{"formula": "2H-SiC", "sg": "P63mc", "case": "+1% biaxial strain in the (10-10) plane", "xc": "DFT-PBEsol", "B_0 [GPa]": 208, "measured": "unstrained SiC (phase not stated): bulk modulus 214 GPa (polycrystal, ultrasonic)"}
{"formula": "Ga2Al2P3As", "sg": "P3m1", "xc": "PET-OMat-S (machine-learned potential)", "isotropic average of the lattice thermal conductivity tensor at 300 K [W/(m K)]": 44.43, "in-plane (⊥ c) lattice thermal conductivity at 300 K [W/(m K)]": 49.05, "lattice thermal conductivity parallel to c (300 K) [W/(m K)]": 35.20, "mean phonon thermal conductivity κ_ph at 300 K, excluding phonon-isotope scattering [W/(m K)]": 45.59}
{"formula": "Ir2Sb", "sg": "Fm-3m", "xc": "DFT-r2SCAN", "remark": "without LO-TO splitting", "highest optical phonon frequency at Γ [1/cm]": 227}
{"formula": "zinc-blende BeSe", "sg": "F-43m", "case": "-2.4% uniaxial strain along [110]", "xc": "DFT-PBE", "strain energy E_s [meV per atom]": 4.473, "uniaxial tensile stress (negative in compression) [GPa]": -3.498}
{"formula": "NbSiC", "sg": "P4/nmm", "xc": "PET-MAD-S 1.6 (machine-learned potential)", "volume [A^3/atom]": 12.0}
{"formula": "face-centered cubic Ti", "case": "at 4 GPa", "xc": "DFT (LDA)", "volume [A^3/atom]": 15.6, "measured": "Ti (P63/mmc) at ambient pressure: volume 17.64 Å³/atom (diffraction)"}
{"formula": "rock-salt BaO", "sg": "Fm-3m", "xc": "DFT (LDA)", "hole eff. mass (directional harmonic avg.) [mₑ]": 0.935, "G_VRH [GPa]": 40.69, "Young's modulus (Voigt–Reuss–Hill average) [GPa]": 105.5, "single-crystal elastic constant C11 [GPa]": 156.0, "single-crystal elastic constant C12 [GPa]": 51.32, "measured": "shear modulus 35.37 GPa (rock salt, 298 K, adiabatic, Hill average of single-crystal constants, ultrasonic pulse), C11 125.7 GPa (single crystal, 293 K, ultrasonic), C12 50 GPa"}
{"formula": "LiI", "sg": "Fm-3m", "case": "+2% uniaxial strain along [001], other dimensions held", "xc": "GW (G0W0 from PBE)", "theoretical minimum direct band gap [eV]": 6.139, "measured": "unstrained LiI (Fm-3m): band gap 6.4 eV"}
{"formula": "cubic Li3Sb", "case": "+1.6% uniaxial strain along [110], other dimensions held", "xc": "DFT-PBEsol", "mean NN distance [Å]": 2.808, "shortest Sb–X distance (X in the first shell) [Å]": 2.807, "longest Sb bond length in the first coordination shell [Å]": 2.841}
{"formula": "alpha-AlF3", "sg": "R-3c", "case": "on the lattice of GaF3", "xc": "DFT-PBE", "remark": "doubtful", "hole eff. mass (directional harmonic avg.) [mₑ]": 2.417}
{"formula": "In2GaSb3", "sg": "I-4m2", "xc": "DFT-PBEsol", "E_f [eV/atom]": -0.07}
{"formula": "ZrHfC2", "sg": "P4/mmm", "xc": "DFT-PBEsol", "B_0 [GPa]": 243}
{"formula": "Be2C", "sg": "Fm-3m", "case": "at 10 GPa", "xc": "DFT-HSE06", "theoretical minimum direct band gap [eV]": 5.260}
{"formula": "MgZn2SSe2", "sg": "I-4m2", "xc": "optB88-vdW", "volume [A^3/atom]": 23.1}
{"formula": "IrHg2", "sg": "P4/mmm", "xc": "DFT-PBEsol", "volume [A^3/atom]": 21.1}
{"formula": "MgRh2O4", "sg": "Fd-3m", "case": "on the lattice of MgAl2O4", "xc": "HSE06@PBE", "theoretical minimum direct band gap [eV]": 3.229}